Q: What does DFT-r2SCAN give for a neutral Ga vacancy (V(Ga)) (site 6 of 6) in ordered GaP0.5As0.5 (Pm) (24-site supercell)?
A: The mean radial displacement of the defect's first coordination shell (positive outward) is -0.056 Å and the largest displacement magnitude among host-lattice atoms is 0.109 Å.

Q: What does MACE-MPA-0 (machine-learned potential) give for MgCaGe4O10 (P1) (remark: doubtful)?
A: The energy relative to the composition-weighted average of CaGe2O5 and MgGe2O5 in their P-1 forms is 14.22 meV per atom.

Q: What does HSE06+D3(BJ) give for ordered Zn0.5Hg0.5S0.5Te0.5(11-20) surface (P3m1) (slab thickness = 4.3 Å)?
A: The calculated bandgap energy is 2.93 eV.

Task: estimate the DFT (LDA) result for HfGeO4(1 0 0) surface (Cmmm) (slab thickness = 9.7 Å).
Answer: surface energy per unit area 1.31 J/m^2

Task: estimate the DFT-PBEsol result for NiPdCo(11-20) surface (P3m1) (slab thickness = 7.8 Å).
Answer: magnetization M 0.96 Bohr magnetons per atom

Task: estimate the DFT-r2SCAN result for a neutral In vacancy (V(In)) (site 1 of 6) in In6AsSb5 (P3m1) (36-site supercell) (remark: doubtful: the moment doesn't fit the electron count, so bands are partly filled on this k-mesh).
Answer: total magnetic moment per cell 1.222 Bohr magnetons and largest on-site spin moment 0.120 Bohr magnetons

Q: What does PET-OMat-S (machine-learned potential) give for Cu5Pt(10-10) surface (P-3m1) (slab thickness = 9.0 Å)?
A: The surface energy per unit area is 1.59 J/m^2.

Task: estimate the r2SCAN+D3(BJ) result for ScInCu2O4(11-20) surface (P-3m1) (slab thickness = 6.5 Å).
Answer: surface energy per unit area 1.26 J/m^2

Task: estimate the DFT-PBEsol result for GaIn2As2Sb(0 1 0) surface (Cm) (slab thickness = 4.3 Å).
Answer: VBM depth below vacuum 5.01 eV

Q: What does optB88-vdW give for P-WCu2S4?
A: The enthalpy of formation is -0.54 eV/atom.

Task: estimate the DFT (LDA) result for a Ti substitutional on Zr (Ti(Zr)) in ZrHf2CN2 (I4/mmm) (substituted fraction x = 1/5).
Answer: D(E) averaged from about 0.4 eV below to about 0.4 eV above E_F 0.232 states/eV per atom

Q: What does DFT (LDA) give for CaO?
A: The calculated bandgap energy is 3.37 eV.
As measured, it has a band gap of 6.9 eV (direct, optical).

Q: What does PET-OMAD-S (machine-learned potential) give for ordered Sc0.5In0.5N(11-20) surface (R-3m) (slab thickness = 11.5 Å)?
A: The surface energy per unit area is 2.15 J/m^2.

Q: What does DFT-HSE06 give for NiAs-type CrTe(11-20) surface (P63/mmc) (slab thickness = 10.1 Å)?
A: The largest on-site spin moment is 3.923 Bohr magnetons.

Q: What does DFT-PBEsol give for AgCl(10-10) surface (P63mc) (slab thickness = 14.6 Å)?
A: The surface energy per unit area is 0.00 J/m^2.

Task: estimate the HSE06@PBE result for the (11-20) surface of InAlPAs (P3m1) (4.1 Å film).
Answer: calculated direct band gap 2.759 eV

Q: What does DFT-PBE give for a Nb substitutional on Zr (Nb(Zr)) (site 1 of 2) in Zr2HfN3 (P-3m1) (8.33% Nb doping)?
A: The D(E) averaged from about 0.4 eV below to about 0.4 eV above E_F is 0.278 states/eV per atom.

Task: estimate the DFT-PBEsol result for the (110) surface of AuAgZn2 (Fm-3m) (4.4 Å film).
Answer: D(E) averaged from about 0.2 eV below to about 0.2 eV above E_F 0.535 states/eV per atom

Task: estimate the DFT-PBEsol result for SnAgIn2Au (Amm2).
Answer: enthalpy of formation -0.02 eV/atom

Task: estimate the DFT-PBEsol result for a Sc substitutional on Lu (Sc(Lu)) in half-Heusler NiLuSb (substituted fraction x = 1/8).
Answer: substitutional energy -0.09 eV

Q: What does PBE0@PBE give for ilmenite-type MgGeO3(0001) surface (R-3) (slab thickness = 9.2 Å)?
A: The calculated direct band gap is 6.353 eV.
Experiment gives bulk MgGeO3 (Pbca) an optical gap of 5.68 eV (polycrystal, 295 K, diffuse reflectance).

Q: What does PET-OMat-S (machine-learned potential) give for ordered W0.5Mo0.5N(11-20) surface (P63/mmc) (slab thickness = 7.0 Å)?
A: The surface energy per unit area is 2.03 J/m^2.

Q: What does PBE+D3(BJ) give for a neutral S vacancy (V(S)) (next to 2 Mo and 1 Ta) in ordered TaW0.5Mo0.5S4 (Pmm2) (24-site supercell) (remark: doubtful)?
A: The D(E) averaged from about 0.4 eV below to about 0.4 eV above E_F is 0.443 states/eV per atom.

Task: estimate the DFT-PBE result for Mo2Nb (P-3m1).
Answer: mean atomic volume 16.5 Å³/atom

Q: What does DFT-PBEsol give for ordered HgSe0.8Te0.2(1 0 0) surface (I-4m2) (slab thickness = 6.6 Å)?
A: The electron affinity is 4.57 eV.

Task: estimate the DFT (LDA) result for wurtzite BN (remark: doubtful: it includes the strain energy of another functional's geometry).
Answer: enthalpy of formation -1.58 eV/atom
When BN (P63mc) is measured, the formation enthalpy is -262 kJ/mol (w-BN (wurtzitic), 298 K, derived from measured w-BN to h-BN transformation enthalpy, differential scanning calorimetry).

Q: What does DFT-r2SCAN give for ordered In0.5Ga0.5As0.75Sb0.25 (Pmm2)?
A: The enthalpy of formation is -0.34 eV/atom.

Q: What does DFT-HSE06 give for ordered CsSn0.5Ge0.5Br1.5Cl1.5 (Pmmm) (remark: doubtful: it includes the strain energy of another functional's geometry)?
A: The energy relative to the composition-weighted average of Cs2SnGeBr6 and Cs2SnGeCl6 in their P4/mmm forms is -7.432 meV per atom.

Task: estimate the revPBE result for α-Si3N4 (P31c) (remark: doubtful: it includes the strain energy of another functional's geometry).
Answer: enthalpy of formation -1.05 eV/atom
In experiments on it, the formation enthalpy is -828.9 kJ/mol, or -1.227 eV/atom (α).

Q: What does DFT-PBEsol give for a neutral Ga vacancy (V(Ga)) (site 1 of 2) in ordered Ga0.5Al0.5N (P3m1) (32-site supercell) (remark: doubtful: the moment doesn't fit the electron count, so bands are partly filled on this k-mesh)?
A: The total magnetic moment per cell is 2.818 Bohr magnetons and the largest on-site spin moment is 0.438 Bohr magnetons.

Task: estimate the DFT-PBE result for a Se substitutional on P (Se(P)) in ordered RuP0.5Sb0.5 (Pmn21) (25% Se doping) (remark: doubtful: the average over energy may be far from the value at the Fermi level itself, and can even change the other way).
Answer: D(E) averaged from about 0.4 eV below to about 0.4 eV above E_F 0.615 states/eV per atom

Q: What does DFT-HSE06 give for a W substitutional on Ta (W(Ta)) in Ta2O5 (Pbam) (substituted fraction x = 1/8) (remark: doubtful)?
A: The total magnetic moment per cell is 0.500 Bohr magnetons and the largest on-site spin moment is 0.295 Bohr magnetons.